crystal, space group, system, method, remark, result, measured
CdYCsSe₃, "Cmcm, #63", on the r2SCAN+rVV10 structure, CAM-B3LYP, -, calculated energy band gap 5.73 eV, "optical gap = 2.54 eV (for light along the 11.1 Å axis, at an unstated temperature, by optical absorption, on a single crystal)"
CoFe₂O₄ (cobalt ferrite), "Imma, #74", -, DFT-PBEsol, "in the model cell's axes, which needn't be the real crystal's", C11 277 GPa; C12 137 GPa; C13 147 GPa; C33 242 GPa; C44 58.1 GPa; C66 51.2 GPa, -
double perovskite Ba2MgWO6, Fm-3m, -, revPBE, -, a-axis lattice constant 8.238 Å, a = 8.099 Å (powder X-ray diffraction)
A15 Nb3Al, Pm-3n, -, optB86b-vdW, -, volume 17.2 Å³ per atom, -
YbNaP₂S₆, "P1̄, #2", -, vdW-DF-cx, -, volume 21.7 Å³ per atom, -
SmCsGeSe₄, "P2₁2₁2₁, #19", on the r2SCAN+rVV10 structure, r2SCAN0, 4f levels left out, "calculated smallest direct band-gap energy E_g,dir 3.54 eV", band gap = 2.2 eV
Pb4Ga4GeS12, P-421c, -, r2SCAN0, -, E_form -0.78 eV per atom, -
sillenite-type TiBi₁₂O₂₀, -, -, rev-vdW-DF2, -, compression modulus 59 GPa, -
portlandite calcium hydroxide, -, -, DFT-r2SCAN, -, volume 10.7 Å³ per atom, volume = 10.96 Å³/atom (diffraction)
schafarzikite (FeSb₂O₄), -, -, B3LYP, -, "calculated smallest direct band-gap energy E_g,dir 2.51 eV", -
AlB2-type magnesium diboride, -, -, BLYP, -, aggregate shear modulus 109 GPa; aggregate Young's modulus 260 GPa; ν_iso 0.194; C11 410 GPa; C12 55.3 GPa; C13 28.1 GPa, "shear modulus = 115.3 GPa (ceramic, resonant ultrasound spectroscopy), Young's modulus = 273.5 GPa (ceramic, resonant ultrasound spectroscopy), Poisson's ratio = 0.183 (ceramic, resonant ultrasound spectroscopy)"
Cs₂In₂Te₆O₁₆, "P1̄, #2", on the r2SCAN structure, G₀W₀@HSE06, -, "calculated smallest direct band-gap energy E_g,dir 5.63 eV", -